Benchmark for SrFe(PO4)F2 (P21/c)

### Volume
| source | value | notes |
|---|---|---|
| r²SCAN+U | 12.16 Å³/atom | calculated |
| expt. | 12.12 Å³/atom | diffraction |